Calculated properties

Q: What does PBEsol+D3 give for the (11-20) surface of Ga2AlPAs2 (space group P3m1) (5.9 Å film)?
A: The electron affinity is 4.9 eV.

Task: estimate the PBE result for the (10-10) surface of HfSiC2 (space group P6_3mc) (5.8 Å film).
Answer: electron affinity 3.8 eV

Task: estimate the PBEsol result for the (11-20) surface of GaAlN2 (space group R3m) (6.3 Å film).
Answer: electron affinity 3.8 eV

Q: What does r2SCAN give for the (0 0 1) surface of ordered Sn0.5Ge0.5O2 (space group P-42_1m) (6.1 Å film)?
A: The electron affinity is 6.4 eV.

Task: estimate the PBE+D3(BJ) result for a 2D form of ordered SnS0.5Se1.5 (space group Pm) (3 layers) (remark: doubtful).
Answer: electron affinity 5.4 eV

Task: estimate the WC result for the (1 0 0) surface of melilite-type La2Si3N4O3 (3.9 Å film).
Answer: electron affinity 1.8 eV

Q: What does r2SCAN give for the (110) surface of xenotime YPO4 (space group I41/amd) (9.7 Å film)?
A: The electron affinity is 2.2 eV.

Task: estimate the PBEsol result for the (0 1 0) surface of beta-LiAsSe2 (10.8 Å film).
Answer: electron affinity 4.5 eV

Task: estimate the HSE06@PBE result for a sheet of WMoTe4 (space group C2/m) (1 layer).
Answer: electron affinity 3.3 eV

Task: estimate the r2SCAN result for a 2D form of Bi2SSeTe (space group R3m) (1 layer) (remark: doubtful).
Answer: electron affinity 4.9 eV

Task: estimate the PBE result for the (11-20) surface of Hf2N2S (space group P6_3/mmc) (3.6 Å film).
Answer: electron affinity 4.3 eV

Q: What does PBE give for the (0 1 0) surface of baddeleyite-type TaNO (7.6 Å film)?
A: The electron affinity is 2.6 eV.

Q: What does PBEsol give for the (11-20) surface of YScInN3 (space group P3m1) (10.0 Å film)?
A: The electron affinity is 2.7 eV.

Q: What does PBE give for the (100) surface of ZrSiO4 (space group I-4m2) (3.8 Å film)?
A: The electron affinity is 3.6 eV.

Q: What does HSE06 give for the (11-20) surface of CdHgSeTe (space group R3m) (4.5 Å film)?
A: The electron affinity is 3.6 eV.

Q: What does revPBE+D3 give for the (010) surface of La2S3 (space group Pnma) (6.1 Å film)?
A: The electron affinity is 2.9 eV.

Task: estimate the PBE result for a 2D form of GeBiInTe4 (under +1% of biaxial strain in its plane) (remark: doubtful).
Answer: electron affinity 4.5 eV

Task: estimate the PBEsol result for the (0 0 1) surface of halite (NaCl) (5.6 Å film).
Answer: electron affinity 1.7 eV
Experimentally, NaCl (Fm-3m) has an electron affinity of 0.8 eV (published photoelectric threshold minus luminescence-excitation gap).

Task: estimate the PBE result for the (1 0 0) surface of Rb2S3 (space group Cmc2_1) (11.0 Å film).
Answer: electron affinity 3.1 eV

Q: What does LAK give for the (001) surface of Al4GeO8 (space group C2/m) (22.7 Å film)?
A: The electron affinity is 3.9 eV.

Task: estimate the HSE06@PBE result for a 2D form of As2O3 (space group Fdd2) (2 layers).
Answer: electron affinity 1.7 eV

Q: What does PBE give for the (0 1 0) surface of ordered Sb2Se0.5Te2.5 (space group C2/m) (8.5 Å film)?
A: The electron affinity is 4.1 eV.

Task: estimate the PBEsol result for the (0 1 0) surface of ordered Cd0.5Zn0.5F2 (space group Cmmm) (14.0 Å film).
Answer: electron affinity 5.5 eV

Task: estimate the r²SCAN+D3(BJ) result for a 2D form of HfSnS2Se2 (space group P2/m) (2 layers).
Answer: electron affinity 6.2 eV